Calculated properties

crystal  space group  method  theoretical density [g/cm³]  average distance from each atom to its closest neighbor [Å]  unit-cell edge length a [Å]  cell parameter along the b axis [Å]  lattice parameter c [Å]  cell angle beta (conventional cell) [deg]  experiment
RbBiO2  C2/c  PBE  5.914  2.297  8.208  8.871  6.094  124.3  a = 8.062, b = 8.389, c = 5.981 Å (single crystal, single-crystal diffraction, on the paper's own axes)